Calculated properties

formula & space group & measured & theory & enthalpy of formation [eV per atom] \\
\hline
Cs2CdBr6 & P21/c & - & r2SCAN+rVV10 & -1.28 \\
tetragonal LaRuSi3 & I4mm & - & r2SCAN & -0.73 \\
tetragonal BiZnO2Cl & P4mm & - & r2SCAN+D4 & -1.51 \\
rhombohedral ZrClF & R-3m & - & HSE06+D3 & -2.41 \\
MoAlB MAB phase & Cmcm & formation enthalpy -132 kJ/mol (layered orthorhombic MoAlB, ceramic, 298 K, thermal analysis and calorimetry with literature data for MoB and Al) & r2SCAN+rVV10 & -0.48 \\
hexagonal RbYTe2 & P63/mmc & - & r2SCAN+rVV10 & -1.66 \\
Tl3ErTeO6 & R-3c & - & r2SCAN & -1.53 \\
ErNi2P2 & I4/mmm & - & r2SCAN & -1.09 \\
Y2Ni2Sn & Immm & - & r2SCAN & -0.58 \\
hexagonal SnNbS2 & P63/mmc & - & PBE & -0.90 \\
Lu2O2ICl & P4mm & - & r2SCAN+rVV10 & -3.16 \\
tetragonal HoNi2P2 & I4/mmm & - & r2SCAN & -1.09 \\